Benchmark for IrPb (P63/mmc)

Volume
- calculated, r²SCAN+rVV10: 20.9 Å³/atom
- calculated, HSE12s: 20.52 Å³/atom
- calculated, HSE06: 20.67 Å³/atom
- calculated, PBE: 21.66 Å³/atom
- calculated, rev-vdW-DF2: 22.05 Å³/atom
- calculated, optB88-vdW: 21.82 Å³/atom
- calculated, PBEsol: 20.71 Å³/atom
- calculated, PET-OMAD-S (machine-learned potential): 20.76 Å³/atom
- calculated, SCAN+rVV10: 20.35 Å³/atom
- calculated, SevenNet-0 (machine-learned potential): 21.75 Å³/atom
- calculated, HISS: 20.4 Å³/atom
- calculated, PET-MAD-S 1.6 (machine-learned potential): 21.14 Å³/atom
- calculated, r2SCAN: 21.02 Å³/atom
- calculated, r²SCAN+SOC: 21.04 Å³/atom
- measured: 19.21 Å³/atom (diffraction)

Lattice constant c
- calculated, r2SCAN: 5.662 Å
- measured: 5.56 Å (B8)
- measured: 5.566 Å (NiAs type, 298 K)

Lattice constant a
- calculated, r2SCAN: 4.141 Å
- measured: 3.993 Å (NiAs type, 298 K)